With MVS, we obtain for the Ca2Ag (110) surface (Pnma) (7.1 Å slab) a theoretical bandgap energy of 0.0 eV. Calculations on a neutral H interstitial in YSc2InN (P4/mmm) (30-atom cell) with HSE06 yield a DOS near EF (about ±0.4 eV) of 0.377 states/eV per atom. Calculations on the (110) surface of ZrRuRhGa (F-43m) (4.4 Å film) with PBEsol yield a vacuum work function of 4.2 eV. With HISS, we obtain for the point defect Au_{Zn} (11-fold site) in LaPt4Zn6 (P-6m2) (sublattice concentration 1/18) a DOS near EF (about ±0.4 eV) of 0.305 states/eV per atom. With r2SCAN+SOC, we obtain for CaMgAu2 (P4/mmm) (remark: doubtful: it includes the strain energy of another functional's geometry) a formation energy from the elements of -0.7 eV atom⁻¹. Experimentally, MgGeN2 (Pna21) has a band gap of 4.28 eV (film, optical transmittance). With HSE06, we obtain for the point defect As_{Mg} in orthorhombic MgGeN2 (Pna21) (25% As doping) a theoretical largest gap near EF of 0.971 eV and a theoretical E_gap (HOMO-LUMO) of 0.000 eV. Experimentally, undoped Ni3V2O8 (Kagome staircase, commensurate antiferromagnetic state, Cmce) has a band gap of 2.35 eV (single crystal, 1.6 K, optical absorption). Calculations on F substituting for O (site 2 of 3) in Ni3V2O8 (Cmce) (1 in 16) with RS-DDH (remark: doubtful) yield a theoretical largest gap near EF of 1.895 eV, a theoretical E_gap (HOMO-LUMO) of 1.895 eV, a cell spin magnetic moment of 11 μ_B and a largest atomic spin magnetic moment of 1.666 μ_B. Calculations on CdAtCl (C2) with optPBE-vdW (remark: doubtful: it includes the strain energy of another functional's geometry) yield a ΔE_mix vs. I-42d CdAt2 and I-42d CdCl2 of 8.695 meV per atom. With r²SCAN, we obtain for the point defect Ga_{P}^0 (site 2 of 5) in In2Ga6P7As (Cm) (supercell of 32 atoms) an average outward displacement of the defect's nearest neighbors of 0.073 Å and a greatest distance moved by any host atom of 0.094 Å. With HSE06+D3, we obtain for an isolated sheet of TeSe2 (C2) (1-layer) a theoretical lowest direct bandgap of 2.756 eV and a hole eff. mass (directional harmonic avg.) of 1.314 m_0. Calculations on the (110) surface of Ru2Pt2NiAl5 (P4/mmm) (4.3 Å film) with PBEsol yield an E_surf of 2.0 J m⁻². With r2SCAN+D3(BJ)-ATM, we obtain for the Ba3Zn2P4 (010) surface (C2/m) (6.5 Å slab) (remark: doubtful: the cells may differ in a second way, such as a distortion that only some of them made, so their differences needn't come from the stated change) an electron affinity χ of 2.8 eV. Calculations on a substitutional vanadium impurity at the Si site in Hf2GeSiO8 (Cmm2) (sublattice concentration 1/4) with DD-r2SCANH yield a theoretical largest gap near EF of 3.971 eV, a theoretical E_gap (HOMO-LUMO) of 3.971 eV, a cell spin magnetic moment of 1 μ_B and a largest atomic spin magnetic moment of 0.876 μ_B. With DD-RSH-CAM, we obtain for Cu substituting for Ga in Ga2S2Te (I41md) (1 in 16) (remark: doubtful) a theoretical largest gap near EF of 1.867 eV. With WC, we obtain for the (100) surface of Ca2AlF8 (C2/m) (13.1 Å film) a vacuum work function of 7.4 eV. Calculations on tetragonal LiLuF4 with LDA (remark: doubtful: it includes the strain energy of another functional's geometry) yield a formation energy from the elements of -3.9 eV atom⁻¹. Calculations on Cu6SnO8 (Fm-3m) with BEEF-vdW yield a DOS near EF (about ±0.4 eV) of 0.442 states/eV per atom. With r2SCAN+SOC, we obtain for the Y5RuIr4 (110) surface (P4/mmm) (4.8 Å slab) (remark: doubtful: it includes the strain energy of another functional's geometry) an E_surf of 1.4 J m⁻². With r2SCAN-L, we obtain for the Mg3ZnAl (110) surface (C2/m) (16.7 Å slab) a vacuum work function of 3.8 eV. With r²SCAN, we obtain for Mg substituting for Ge in rutile GeO2 (P42/mnm) (1 in 8) a unit-cell edge length a of 4.448 Å, a lattice parameter c of 2.890 Å, an avg. dopant–NN distance (6 neighbors) of 1.993 Å and a change in average atomic volume of 2.413 %. With rVV10, we obtain for a sheet of AgCuS6 (C2/m) (1 layer) (remark: doubtful: the cell's symmetry or starting geometry may have kept it from a lower structure) an energy of cleavage of 0.4 J m⁻². Calculations on the PdCuZnAl (110) surface (P4mm) (12.9 Å slab) with rev-vdW-DF2 yield a vacuum work function of 4.9 eV. With HSE06, we obtain for the point defect Vac_{Br}^0 (next to 1 Cd and 2 V) in a sheet of V2CdBr6 (supercell of 27 atoms) (remark: not the ground state; doubtful) a VBM depth below vacuum of 6.6 eV. Calculations on CsRbPtBi2 (Cmcm) with SCAN+rVV10 (remark: doubtful: it includes the strain energy of another functional's geometry) yield a formation energy from the elements of -0.4 eV atom⁻¹. Calculations on a film, in (111) orientation, of K2VBr6 (thickness ≈ 12 Å, indices referred to the ordered cell) with PBEsol yield a DOS near EF (about ±0.2 eV) of 0.714 states/eV per atom, a spin polarization P close to the Fermi level of 100 % and a largest atomic spin magnetic moment of 1.052 μ_B. Calculations on HfZrPt2 (P4mm) with OFR2 yield a DOS near EF (about ±0.4 eV) of 0.831 states/eV per atom. With LDA, we obtain for the point defect Ta_{Lu} in Lu2Si2O7 (C2/m) (12.5% Ta doping) a cell spin magnetic moment of 1.999 μ_B and a largest atomic spin magnetic moment of 1.279 μ_B. When undoped BaGa2SiSe6 (alloy, R3) is measured, the band gap is 2.88 eV. Calculations on the point defect Si_{Se}^0 (site 4 of 6) in BaGa2SiSe6 (P1) (supercell of 30 atoms) with LC-ωPBE yield a theoretical largest gap near EF of 6.499 eV and a theoretical E_gap (HOMO-LUMO) of 6.499 eV. Calculations on the point defect Ti_{Al}^0 (next to 4 Al, 4 Nb and 4 Ti) in Ti2NbRuAl4 (Pmmm) (relative to the pure elements, supercell of 32 atoms) with MACE-MPA-0 (machine-learned potential) yield a formation energy E_f of 0.8 eV. Calculations on the AuTlS2 (100) surface (P4/mbm) (11.1 Å slab) with vdW-DF3-opt2 yield an E_surf of 0.3 J m⁻². Calculations on the point defect I_{Te} (site 1 of 4) in TiMo3Te8 (Cm) (sublattice concentration 1/16) with LDA (remark: doubtful: it includes the strain energy of another functional's geometry) yield a ΔE_sub of -0.8 eV. With MS-B86bl, we obtain for Ba3Al2SnO9 (P-3m1) a DOS near EF (about ±0.4 eV) of 0.748 states/eV per atom.